crystal; symmetry; case; experiment; functional; remark; result
In2Mn2O7; Fd-3m; spins ferromagnetic; -; DFT (PBEsol); -; largest spin moment on one atom 2.760 μB
CoAg3; P-6m2; +2% biaxial strain in the (0001) plane, other dimensions held; -; DFT (PBE); -; magnetic moment 0.46 μB/atom
Pt2Ga; P-62m; -; -; DFT (PBE); -; computed band gap 0.00 eV
TaSiCSn; Pmm2; -1.6% (001) biaxial strain; -; DFT (PBEsol); -; volume 16.1 Å³/atom
ordered CdSe₀.₅Te₀.₅; R3m; (0001) plane strained biaxially by +2%, remaining dimensions unchanged; -; r2SCAN+rVV10; -; "energy relative to the unstrained cell 8.098 meV/atom; mean in-plane stress, positive in tension 1.979 GPa"
ordered Sc₀.₇₅Al₀.₂₅N; Pmmm; -; -; DFT (PBEsol); -; volume 10.6 Å³/atom
ordered InSe₀.₇₅S₀.₂₅; Pm3̄m; under uniaxial strain of -1.5% in the [111] direction; -; DFT-LDA; without LO-TO splitting; highest zone-center phonon 165 cm-1
GeSi₂N₄; P2₁/m; +0.5% (100) biaxial strain; -; PBE0@PBE; -; computed band gap 5.62 eV
NbMoS₃Se; P3m1; +1.2% (0001) biaxial strain; -; PBE+D3(BJ); -; "density of states within about 0.2 eV of the Fermi level 0.461 states/eV per atom; energy relative to the unstrained cell 3.633 meV/atom; mean in-plane stress, positive in tension 2.800 GPa"
In2GaPAs2; I-4m2; -; -; PBE+D3(BJ); -; volume 25.6 Å³/atom
Bi2Te2S; -; sheet; -; r2SCAN meta-GGA; doubtful: it includes the strain energy of another functional's geometry; formation energy -0.32 eV/atom
PbSiGe₂; P4̄m2; -; -; r2SCAN meta-GGA; -; formation energy 0.20 eV/atom
TiW2; Cmmm; -; -; DFT (PBE); -; "lattice constant a 3.173 Å; lattice constant b 13.47 Å; lattice constant c 4.522 Å; density 14.28 g/cm³; mean distance to the nearest neighbour 2.708 Å; shortest distance from Ti to its first shell of neighbours 2.702 Å"
ZrSn₂PtSe₈; C2/m; -; -; r2SCAN meta-GGA; -; volume 26.2 Å³/atom
ScGaO₃; R3c; -3% strain along [0001], no Poisson relaxation; -; GLLB-SC; -; computed smallest direct gap 6.751 eV
MoGeSi; I4mm; under uniaxial strain of -1.5% in the [001] direction; -; DFT (PBEsol); -; "lattice constant a 3.255 Å; lattice constant c 7.892 Å; density 7.810 g/cm³; mean distance to the nearest neighbour 2.598 Å; shortest distance from Mo to its first shell of neighbours 2.623 Å; longest distance from Mo to its first shell of neighbours 2.685 Å"
Cs₂GeBrI₅; I4mm; -; -; PET-OMAD-S (machine-learned potential); -; formation energy -1.01 eV/atom
ordered Ta₀.₂₅Nb₀.₇₅O₂; Pmmm; -1% (010) biaxial strain; -; WC; -; density of states within about 0.4 eV of the Fermi level 0.445 states/eV per atom
LiTiV₂O₆; Cm; (100) plane strained biaxially by -2.4%, remaining dimensions unchanged; -; DFT (PBEsol); -; "largest spin moment on one atom 1.357 μB; energy relative to the unstrained cell 6.140 meV/atom; mean in-plane stress, positive in tension -4.632 GPa"
YGaAlN₃; Cm; under uniaxial strain of +1.5% in the [001] direction; -; HSE06@PBE; -; computed smallest direct gap 4.030 eV
Sr₃Hg; Fm3̄m; -; -; PET-OMAD-S (machine-learned potential); -; volume 37.3 Å³/atom
Ge8SSe4Te3; Pm; -; -; rev-vdW-DF2; -; "lattice constant a 8.644 Å; lattice constant b 4.031 Å; lattice constant c 11.50 Å; density 5.438 g/cm³; mean distance to the nearest neighbour 2.616 Å; β of the conventional cell 90.12 °"
ordered Zn₀.₅Cd₀.₅WO₄; P2; under uniaxial strain of +1.6% in the [100] direction; -; r2SCAN meta-GGA; doubtful; hole mass (harmonic mean over directions) 1.185 m_e
ordered In₁.₅Al₀.₅NSb; Cmm2; -; -; r2SCAN meta-GGA; -; "lattice constant a 6.770 Å; lattice constant b 8.573 Å; lattice constant c 6.116 Å; density 6.016 g/cm³; mean distance to the nearest neighbour 2.231 Å; shortest distance from N to its first shell of neighbours 1.855 Å"
Zn₃InAlO₆; R3m; under uniaxial strain of +1.5% in the [112̄0] direction; -; DFT (PBE); -; electron effective mass 0.23 m_e
ScTaO₄; Pc; -2% (010) biaxial strain; -; SevenNet-0 (machine-learned potential); -; "energy relative to the unstrained cell 5.807 meV/atom; mean in-plane stress, positive in tension -4.391 GPa"
CuAlTi₂O₆; R3; -; -; rigid-ion Morse (force field); -; elastic constant C44 54.54 GPa
3C-SiC; -; under uniaxial strain of +3.6% in the [110] direction; unstrained SiC (zincblende, F-43m): band gap = 2.42 eV (300 K, indirect); DFT (PBE); -; computed band gap 1.02 eV
zinc-blende AlAs; F-43m; +1.5% uniaxial strain along [111]; unstrained AlAs (zinc blende, F-43m): highest zone-centre phonon = 363 cm⁻¹ (Raman); GFN1-xTB (tight binding); without LO-TO splitting; highest zone-center phonon 335 cm-1
SnFeGe; Ima2; spins ferromagnetic; -; r2SCAN meta-GGA; -; magnetic moment 0.58 μB/atom
erlichmanite (OsS₂); -; -; formation enthalpy = -35 kcal/mol (298 K); BLYP; -; formation energy -0.34 eV/atom
ordered In₀.₅Ga₀.₅As₀.₂₅Sb₀.₇₅; Pmm2; -; -; r2SCAN+D3(BJ); -; computed band gap 0.00 eV